Computed values

According to PBE+D3, orthorhombic thallium lead iodide (TlPbI3) (Cmcm) (remark: D3 may have made this false) has a calculated Eg^dir of 2.06 eV. As measured, it has a band gap of 2.17 eV (single crystal, UV-vis-IR absorption spectroscopy). At the PBE0 level, α-NaVO3 (C2/c) shows a calculated Eg^dir of 5.84 eV. Experimentally, it has a band gap of 3.1 eV (powder, 295 K, diffuse reflectance).